First-principles data

Pt<sub>2</sub>Pd<sub>3</sub>RuSi<sub>3</sub> in Pm, No. 6 by DFT-PBEsol => cell volume per atom 14 Å³ per atom
rhombohedral bismuth selenide, -0.8% biaxial strain parallel to (0001) by PBE+D3(BJ) => lowest zone-center optical phonon frequency (negative if imaginary) 43.15 1/cm
α-germanium monosulfide by LDA (VWN) => theoretical VBM–CBM gap 1.0 eV; vs measured: band gap = 1.6 eV
sulfur (S) in P3<sub>1</sub>21, No. 152 by HSEsol => theoretical VBM–CBM gap 2.7 eV; vs measured: S (Fddd): band gap = 2.6 eV (300 K)
MoCr<sub>3</sub>O<sub>8</sub> in P2/m, No. 10 by revPBE => N(E) within ~0.4 eV of E<sub>F</sub> 0.331 states/eV per atom, spin polarization around the Fermi energy 64.55 %, largest atomic spin magnetic moment 2.107 μ_B
L21 FeCo<sub>2</sub>Ge by DFT-r2SCAN (remark: without LO-TO splitting) => highest-frequency Γ mode without LO–TO splitting 253 1/cm
SnGe3S4 in Pm by GW (G0W0@PBE) => theoretical direct gap E<sub>g</sub>,dir 1.565 eV; vs measured: Ge0.75Sn0.25S (Pnma): smallest direct gap = 1.43 eV (nanostructure, diffuse reflectance)
InGaSSe in Pm by SevenNet-l3i5+D3(BJ) (machine-learned potential) => ΔE<sub>f</sub> -0.6 eV atom⁻¹
InAl<sub>2</sub>Sb<sub>3</sub> in P3m1, No. 156 by PBEsol+D3 => electron effective mass m* 0.06 m₀
GeSi3 in P3m1, +1% biaxial strain in the (10-10) plane by SevenNet-0 (machine-learned potential) => ΔE vs. the undeformed cell 2.008 meV atom⁻¹, average of the two in-plane principal stresses (tension taken as positive) 1.482 GPa
MoFeNi in P3m1, No. 156 by DFT-PBEsol => ΔE<sub>f</sub> 0.2 eV atom⁻¹
SnGeSi in P3m1, No. 156, [11-20] axis strained by -3%, remaining dimensions unchanged by PBE+D3(BJ) => N(E) within ~0.2 eV of E<sub>F</sub> 0.047 states/eV per atom, ΔE vs. the undeformed cell 8.213 meV atom⁻¹, uniaxial stress (tension positive) -3.464 GPa
NaLuMn2O6 in Pmn21 by DFT-r2SCAN => largest atomic spin magnetic moment 2.880 μ_B
ordered Zr<sub>0.5</sub>Ti<sub>0.5</sub>Si in P2<sub>1</sub>/m, No. 11 by LAK => theoretical VBM–CBM gap 0.0 eV
orthorhombic tungsten diphosphide, -1% uniaxial deformation along [010] by PET-MAD-S 1.6 (machine-learned potential) => ΔE vs. the undeformed cell 1.626 meV atom⁻¹, uniaxial stress (tension positive) -3.484 GPa
GeTeSe<sub>4</sub> in Cmmm, No. 65 by WC => theoretical VBM–CBM gap 0.0 eV
Al5BN6 in R3 by PET-OMAD-S (machine-learned potential) => cell volume per atom 10 Å³ per atom
InGaAsP in Pmm2, No. 25 by PET-OMat-S (machine-learned potential) => lowest zone-center optical phonon frequency (negative if imaginary) 68.69 1/cm
LaY<sub>2</sub>TiO<sub>6</sub> in P3m1, No. 156 by DFT-PBEsol => cell volume per atom 13 Å³ per atom
Ni<sub>2</sub>Cu<sub>3</sub>Al<sub>3</sub> in C2/m, No. 12, +3% biaxial strain parallel to (010) by DFT-r2SCAN => unit-cell parameter a 8.815 angstrom, unit-cell edge length b 3.856 angstrom, density ρ 6.387 g/cc, mean nearest-neighbour (NN) spacing 2.410 angstrom, minimum distance from Ni to its nearest neighbors 2.394 angstrom
delafossite copper indium oxide in R-3m, No. 166 by DFT-PBE => unit-cell parameter a 3.360 angstrom, unit cell dimension c 17.52 angstrom, density ρ 6.118 g/cc, mean nearest-neighbour (NN) spacing 1.942 angstrom; vs measured: a = 3.292, c = 17.388 Å (delafossite)
NiFe in P4/nmm, No. 129, +2% biaxial strain parallel to (110) by vdW-DF => N(E) within ~0.2 eV of E<sub>F</sub> 0.899 states/eV per atom, avg. Fermi velocity v<sub>F</sub> 3.070 10⁵ m/s, spin polarization around the Fermi energy -51.01 %, largest atomic spin magnetic moment 2.589 μ_B; vs measured: unstrained Fe0.5Ni0.5 (alloy, Fm-3m): ordered moment = 2.54 μB (single crystal, for Fe, 300 K, disordered, neutron scattering)
LaLuSe<sub>3</sub> in C2/m, No. 12 by DFT-r2SCAN => theoretical direct gap E<sub>g</sub>,dir 1.604 eV
LiLaMo<sub>2</sub>O<sub>8</sub> in I-4, No. 82 by DFT-PBE => theoretical VBM–CBM gap 3.4 eV
ordered Cd<sub>0.8</sub>Hg<sub>0.2</sub>Se in I-4, No. 82 by MACE-MPA-0 (machine-learned potential) => bulk elastic modulus 39 GPa
β1-Cu<sub>3</sub>Al by DFT (LDA) => lowest zone-center optical phonon frequency (negative if imaginary) 164.3 1/cm
Bi<sub>5</sub>SbSeTe<sub>8</sub>, freestanding sheet, uniaxially strained by +1.5% along a shortest lattice vector by DFT (LDA) => ionisation energy 5.5 eV
nickel (Ni) by AM05 => elastic constant C<sub>12</sub> 182.4 GPa, elastic constant C<sub>44</sub> 149.6 GPa, largest atomic spin magnetic moment 0.583 μ_B; vs measured: C12 = 150 GPa (fcc, single crystal), C44 = 123.5 GPa (fcc, single crystal, 300 K, adiabatic), ordered moment = 0.6 μB (fcc, for Ni, 0 K, neutron diffraction)
GaAl<sub>2</sub>N<sub>3</sub> in P-3m1, No. 164, +2.4% biaxial strain parallel to (10-10) by DFT (LDA) => cell volume per atom 9 Å³ per atom
RuNiSi<sub>4</sub> in R-3m, No. 166 by PET-OMat-S (machine-learned potential) => G<sub>VRH</sub> 31.85 GPa, aggregate Young's modulus Y (VRH) 89.25 GPa, elastic constant C<sub>11</sub> 185.1 GPa, elastic constant C<sub>12</sub> 132.2 GPa, elastic constant C<sub>13</sub> 124.2 GPa, elastic constant C<sub>33</sub> 225.9 GPa
wurtzite AlSb in P63mc, +1.5% biaxial strain in the (0001) plane by optB88-vdW => cell volume per atom 31 Å³ per atom; vs measured: unstrained AlSb (F-43m): volume = 28.86 Å³/atom (diffraction)
Ge3Si3N8 in R-3m by DFT-PBE => cell volume per atom 9 Å³ per atom